LaCu2 in P6/mmm | GGA-PBEsol | volume: 20 Å³ per atom [experiment: volume 20.81 Å³/atom (diffraction)]